HSEsol run on Cs16Cu15AuSe16 (C2/m) finished: calculated bandgap = 2.41 eV
r2SCAN+rVV10 run on rubidium copper selenide (RbCuSe4) (P212121) finished: calculated bandgap = 1.20 eV
DD-r2SCANH with spin-orbit coupling run on imiterite (Ag2HgS2) finished: calculated bandgap = 1.52 eV
HSEsol run on Ca8La8Fe8Sn7RuO48 (P1) finished: calculated bandgap = 2.03 eV
HSEsol run on NaTl7Sn8P8S32 (P1) finished: calculated bandgap = 2.20 eV
HSE06 run on rubidium erbium copper selenide (RbEr2Cu3Se5) (Cmcm) (remark: 4f levels left out) finished: calculated bandgap = 2.04 eV
HSE06 run on lithium bismuth oxide (LiBiO2) (P4/nmm) finished: calculated bandgap = 1.42 eV
DD-r2SCANH run on KSi2BO6 (P212121) finished: calculated bandgap = 9.92 eV
r2SCAN run on intermetallic Sc5Pb3 (P63/mcm) finished: calculated bandgap = 0.00 eV
HSE06 run on monoclinic Ba2BiTaO6 finished: calculated bandgap = 3.54 eV; vs expt.: Ba2BiTaO6 (R-3): band gap 3.2 eV (film, 40 nm, optical absorption)
r2SCAN+rVV10 run on Sr2GeSe4 (Ama2) finished: calculated bandgap = 2.12 eV; vs expt.: band gap 2.0 eV (optical)
G0W0 with spin-orbit coupling run on cubic pyrochlore yttrium pyrogermanate finished: calculated bandgap = 5.84 eV
r2SCAN+rVV10 run on Nd3SbTe2 (Immm) (remark: 4f levels left out) finished: calculated bandgap = 0.00 eV
r2SCAN+U run on GdNiO3 (Pnma) finished: calculated bandgap = 0.25 eV
B3LYP run on Zn8In7BiP8S8 (R3m) finished: calculated bandgap = 1.38 eV
HSE06 run on strontium lutetium oxide (Pnma) finished: calculated bandgap = 5.30 eV
HSE06 run on lithium calcium hexafluoroaluminate (LiCAF) finished: calculated bandgap = 10.31 eV; vs expt.: optical gap 11.07 eV (VUV absorption edge at 112 nm)
HSE06 run on InGa3O6 (Cm) finished: calculated bandgap = 3.36 eV; vs expt.: In0.5Ga1.5O3 (alloy, monoclinic beta-Ga2O3 type (dominant), C2/m): band gap 4.55 eV (film)
r2SCAN run on CuAlSeS (Cc) finished: calculated bandgap = 1.89 eV
HSE06 run on ordered Mg0.875Hg0.0625Zn0.0625O (P4/mmm) finished: calculated bandgap = 3.04 eV
r2SCANh run on Rb16Li7CuAl8H48 (C2/m) finished: calculated bandgap = 2.62 eV
HSE06 run on strontium hafnium sulfide (Sr2Hf3S8) (C2/m) finished: calculated bandgap = 2.61 eV
HSE06 run on CsHgSbSe3 (Cmc21) finished: calculated bandgap = 1.62 eV; vs expt.: CsHgSbSe3 (orthorhombic): band gap 1.65 eV
HSE06 run on TlSrCl3 (Cmcm) finished: calculated bandgap = 4.89 eV